Formula, Space group, System, Functional, Volume per atom [Å3/atom], experimental value
PdCu2Ga, P4/mmm, -, BLYP, 14.4, -
Al4PAs3, P-4m2, +1% biaxial strain in the (001) plane, PET-MAD-S 1.6+D3(BJ) (machine-learned potential), 22.2, -
Cd3Hg2Zn2S7, R3m, -, r²SCAN, 23.8, -
In2Al3Sb5, Imm2, -, PBEsol, 31.2, -
vacancy-ordered double perovskite Cs2PbCl6, -, -, PBEsol, 31.4, volume = 31.57 Å³/atom (diffraction)
AlBN2, R3m, +2% biaxial strain in the (0001) plane, PET-MAD-S 1.6 (machine-learned potential), 8.4, -
SnSiGe2, P3m1, +1.5% uniaxial strain parallel to [1-100], r²SCAN, 25.1, -
TiCrN2, C2/m, -, r²SCAN, 9.2, -
8H-ZnS, -, -, r²SCAN, 19.6, "volume = 19.71 Å³/atom (8-layer polytype, diffraction)"
YSc3Al4Sn4, Cm, -, r²SCAN, 21.8, -
CdZnSeTe, P3m1, -, PBEsol, 28.1, -
Mn2CoSn, F-43m, -, MS-PBEl, 14.7, -